Q: What does SCAN give for MgPdAgIn (#216)?
A: The volume is 17.3 Å³/atom.

Task: estimate the HISS result for Mg2Cu3Si (#166).
Answer: volume 14.3 Å³/atom

Task: estimate the vdW-DF2 result for SrCa3S4 (P4/mmm) (+0.75% uniaxial strain along [110]).
Answer: volume 26.0 Å³/atom

Task: estimate the PBEsol result for TaNb2Co6Ga3 (#71).
Answer: volume 12.7 Å³/atom

Q: What does HSE06 give for In4PN2Sb (#6)?
A: The volume is 21.5 Å³/atom.

Task: estimate the PET-OMAD-S (machine-learned potential) result for Sr2IrH5 (I4mm).
Answer: volume 13.4 Å³/atom

Q: What does LDA give for AgZn2InO4 (#121)?
A: The volume is 13.2 Å³/atom.

Task: estimate the HSE06 result for Al4PAs2Sb (#160).
Answer: volume 23.8 Å³/atom

Q: What does HSE06 give for InGaBAlP4 (#6)?
A: The volume is 19.2 Å³/atom.

Task: estimate the PBEsol result for FeCo2In3Ga (#12) (remark: doubtful).
Answer: volume 15.7 Å³/atom

Task: estimate the r2SCAN result for Ag2CdSnSTe3 (#8) (uniaxial [010] strain of -3%).
Answer: volume 31.0 Å³/atom

Q: What does HSE03 give for NbMoGe2Si2 (#38)?
A: The volume is 14.7 Å³/atom.

Task: estimate the r2SCAN+D3(BJ) result for HfZr2S6 (#148).
Answer: volume 22.6 Å³/atom

Q: What does r2SCAN give for Ti2PdNi3Al2 (P-4m2)?
A: The volume is 13.2 Å³/atom.

Task: estimate the HSE12s result for Cs2Hg3Hf2S8 (#2).
Answer: volume 31.1 Å³/atom

Task: estimate the rSCAN result for RbNa2H3 (#71).
Answer: volume 18.2 Å³/atom

Q: What does AM05 give for SrCu2In2 (I4/mmm)?
A: The volume is 21.6 Å³/atom.

Q: What does PET-OMat-S+D3(BJ) (machine-learned potential) give for Cs3RbBr8 (#8)?
A: The volume is 45.0 Å³/atom.

Task: estimate the HSE06 result for HfPdAgAl (#216).
Answer: volume 17.0 Å³/atom

Task: estimate the PET-OMAD-S (machine-learned potential) result for CuPt-ordered GaAlAs2 (#160) (under 0.5 GPa).
Answer: volume 22.7 Å³/atom

Q: What does PET-MAD-S 1.6 (machine-learned potential) give for Au3Cu5 (#65) (under 3 GPa)?
A: The volume is 13.6 Å³/atom.

Task: estimate the GFN1-xTB (tight binding) result for 2H-tungsten diselenide (#194).
Answer: volume 18.9 Å³/atom
In experiments on WSe2 (P63/mmc), the volume is 20.15 Å³/atom (diffraction).

Q: What does HSE06+D3(BJ) give for Zr2S3Se (#6)?
A: The volume is 21.9 Å³/atom.

Q: What does PET-OMat-S (machine-learned potential) give for MgLu2Al7 (#115)?
A: The volume is 20.1 Å³/atom.